Calculated properties

With r2SCAN+rVV10 with HSE06 band edges, we obtain for a F substitutional on Te in ordered Cd0.5Zn0.5Te (space group Cm, monoclinic) (crystallographic site 2a located at 0.05, 0, 0.7) a zero-phonon energy for electron capture at a centre of charge 0 of 1.18 eV, a structural relaxation energy after a defect of charge 0 captures an electron of 0.98 eV, a mean phonon energy of the q → q − 1 electron-capture transition with q = 0 of 13 meV, a lower-bound Huang-Rhys factor for capture of an electron by the defect with charge 0 of 73.5 and a classical activation energy for non-radiative electron capture by a centre of charge 0 of 0.01 eV.

With r2SCAN, we obtain for the (100) La3Ga4Al2 surface (space group C2/m, monoclinic) (terminated by a half layer of La over Ga) an out-of-plane displacement of outer lanthanum atoms (positive away from the slab centre) of -0.31 Å.

Calculations on the (0001) Y2Ir3Al surface (space group R-3m, rhombohedral) (terminated by Al over Y and, on the other side, terminated by Y over 3 Ir) with r2SCAN yield an average surface formation energy of 1.96 J m-2 and a mean direction-averaged surface stress (tensile positive) of 4.2 N/m.

Calculations on the (01-12) Y8SiTe4Se3 surface (space group R-3m, rhombohedral) (terminated by 2 Y over SiTe2Se) with r2SCAN+rVV10 yield an electron work function of 3.0 eV.

Calculations on the (001) surface of La6SiSe3S2 (space group C2/m) (ending in La over Se, La and Si) with r2SCAN+rVV10 yield an electron work function of 2.7 eV.

With r2SCAN with HSE06 band edges, we obtain for a Nb vacancy in Nb3Sb2Te5 (space group I-43m, cubic) (under the most favorable growth conditions for the defect) (remark: further charges may be stable) a defect formation energy ΔH_D,q (q = 0, E_F = E_V) of 2.87 eV, a defect formation energy ΔH_D,q (q = -1, E_F = E_V) of 3.37 eV and a defect formation energy ΔH_D,q (q = -2, E_F = E_V) of 4.23 eV.

Calculations on a Mg vacancy in olivine-type Mg2SiSe4 (on the 4c site with fractional coordinates (0.23, 0.25, 0.49)) with r2SCAN with HSE06 band edges (remark: further charges may be stable) yield a number of unpaired electrons (q = +2) of 0.00, a number of unpaired electrons (q = 0) of 0.00, a number of unpaired electrons (q = -1) of 1 and a number of unpaired electrons (q = -2) of 0.00.

With r2SCAN, we obtain for MnB (space group Cmcm, orthorhombic) a total magnetic moment per atom of 1.0 μB per atom. Measurements on it find a saturation moment per atom of 0.77 μB (10 K, vibrating-sample magnetometry).